Calculated properties

formula  space group  system  measured  functional  result
InZn2Hf3  No. 123  +1% uniaxial strain along [001]  -  r2SCAN  electronic DOS in a window of about ±0.2 eV centered on the Fermi energy 0.711 states/eV per atom; E_strained − E_unstrained 0.264 meV atom⁻¹; axial stress under uniaxial loading (tensile positive) 0.874 GPa
SnPtS3Te  P3m1  -  -  rVV10  volume per atom 23.7 Å3/atom
InBaSb  No. 156  -  -  r2SCAN  unit cell dimension a 4.785 angstrom; c 5.534 angstrom; ρ 5.658 g cm⁻³; mean NN distance 3.175 angstrom
CaV2O6  C2/m  -1.5% biaxial strain in the (001) plane  unstrained CaV2O6 (C2/m): static permittivity 10.2 (ceramic, microwave frequency)  PBEsol  static dielectric constant κ 10.4
ZnMgO2  No. 115  -1% uniaxial strain along [001]  ZnMgO2 (alloy, P63mc): band gap 4.5 eV (film)  PBEsol  calculated direct gap Eg,dir 1.928 eV
BaFCl  P4/nmm  -  volume 23.56 Å³/atom (diffraction)  PET-OMat-S (machine-learned potential)  volume per atom 24.3 Å3/atom
CuGaI4  I-4  at 1 GPa  CuGaI4 (I-4) at ambient pressure: volume 35.91 Å³/atom (diffraction)  CHGNet 0.3.0+D3(BJ) (machine-learned potential)  volume per atom 32.2 Å3/atom
Sn7C  No. 25  +0.75% uniaxial strain along [001]  -  HSE06  calculated bandgap energy 0.00 eV